compound; symmetry; case; functional; remark; result; experiment
Mo3ReS4Te4; Pm, #6; under an applied pressure of 1 GPa; r2SCAN+D3(BJ); -; "lattice parameter a 5.936 Å; unit-cell parameter b 3.277 Å; unit-cell parameter c 12.88 Å; calculated density 7.383 g cm⁻³; mean nearest-neighbour distance 2.515 Å; shortest bond length from S to its first coordination sphere 2.389 Å"; -
GaAl2N3; P6_3mc, #186; -; PET-OMat-S (machine-learned potential); -; energy relative to the P3m1 ordering with 17% unlike pairs 0.370 meV atom⁻¹; -
La2O2Te; I4/mmm; +2% biaxial strain in the (001) plane, other dimensions held; DFT (PBE); -; "mean nearest-neighbour distance 2.662 Å; shortest bond length from Te to its first coordination sphere 3.666 Å; maximum first-shell bond length around tellurium 4.466 Å"; -
Ge2As2Te5; P-3m1, #164; +2.4% (0001) biaxial strain, out-of-plane dimension fixed; DFT-LDA; -; lowest zone-centre optic mode frequency (negative when imaginary) -73.43 cm^-1; -
RuCoNiSi6; Imm2, #44; -; DFT-LDA; -; density of electronic states g(E) within roughly 0.2 eV on either side of the Fermi level 0.339 states/eV per atom; -
TiNb; Pm-3m, #221; -; DFT (PBE); -; "density of states at the Fermi level 2.086 states/eV per atom; shear modulus (VRH average) 8.33 GPa; isotropic Young's modulus in the Voigt–Reuss–Hill (VRH) scheme 24.49 GPa; relative energy E_rel (reference: Pmmn structure) -18.02 meV atom⁻¹; Voigt-Reuss-Hill Poisson ratio ν_VRH 0.470; polycrystalline P-wave velocity 4.683 km/s"; Ti0.5Nb0.5 (alloy, β, Im-3m): Young's modulus 85 GPa (polycrystal, annealed 800 C, water quenched)
In2Al3As2Sb3; Cm; -; PET-OMat-S (machine-learned potential); -; Debye temperature derived from elastic moduli 253.6 K; -
high quartz (SiO2); -; -3% strain applied along the [1-100] axis; DFT (PBE); -; calculated E_gap 5.62 eV; unstrained SiO2 (amorphous): band gap 8.9 eV (approximate)
MoCo2Ni; Pmm2, #25; -; DFT (PBE); -; volume per atom 11.9 Å^3/atom; -
HfTiO4; I-4m2; at 15 GPa; HSE06 hybrid DFT; -; calculated min. direct gap 4.172 eV; -
Y10FeAl3; P6_3/mmc, #194; -; DFT (PBE); -; maximum site-projected spin moment 0.000 Bohr magnetons; -
SrAl6ZrO12; C2; -1% biaxial strain in the (100) plane; DFT (PBE); -; "hole effective mass m_h* harmonically averaged over directions 2.499 m_e; ΔE vs. the undeformed cell 1.591 meV atom⁻¹; mean in-plane stress (negative in compression) -1.877 GPa"; -
La2RuAlO6; P4/mmm, #123; under an applied pressure of 12 GPa; PET-OMat-S (machine-learned potential); -; volume per atom 11.2 Å^3/atom; -
GaAlO3; R-3, #148; ε_biax = +0.75% in the (0001) plane; DFT (PBE); -; ε_⊥ (normal to the (0001) plane) -0.433 %; -
semi-Heusler CuMnSb; -; -; PET-OMat-S (machine-learned potential); not the ground state; volume per atom 19.0 Å^3/atom; -
InAuSb2; P-4m2, #115; -; DFT (PBEsol); -; volume per atom 31.5 Å^3/atom; -
SnSiO4; Cmmm, #65; strained +4.5% in shear between [010] and [100]; DFT (PBE); -; hole effective mass m_h* harmonically averaged over directions 1.676 m_e; -
PdNi7Ge4Si4; Pm, #6; -0.8% strain applied along the [001] axis; r2SCAN meta-GGA; -; "lattice parameter a 5.308 Å; unit-cell parameter b 6.818 Å; unit-cell parameter c 5.726 Å; calculated density 7.375 g cm⁻³; mean nearest-neighbour distance 2.302 Å; shortest bond length from Si to its first coordination sphere 2.243 Å"; -
Sc2InGaS6; Cm, #8; ε_biax = +1% in the (001) plane; DFT (PBEsol); -; "maximum first-shell bond length around indium 2.803 Å; ε_⊥ (normal to the (001) plane) -0.811 %"; -
Al5P3As2; R3m, #160; +2% strain applied along the [0001] axis; HSEsol; -; calculated E_gap 1.81 eV; -
zeta-Nb2O5; -; -; DFT (PBE); -; "lattice parameter a 12.88 Å; unit-cell parameter b 4.941 Å; unit-cell parameter c 5.636 Å; calculated density 5.067 g cm⁻³; conventional-cell β 103.7 degrees"; a = 12.73 Å (crystal structure determination, on the paper's own axes), density 5.29 g/cm³ (B, X-ray)
MoReSSe3; P3m1, #156; -; PBE+D3(BJ); -; enthalpy of formation -0.46 eV per atom; -
Cs2ZnSeSO6; R-3m, #166; R-3m-ordered, unlike-pair fraction 100%; PBE+D3(BJ); -; volume per atom 17.7 Å^3/atom; -
LiAgMn2F6; P2_1/m, #11; -; PBE+U; -; maximum site-projected spin moment 4.670 Bohr magnetons; -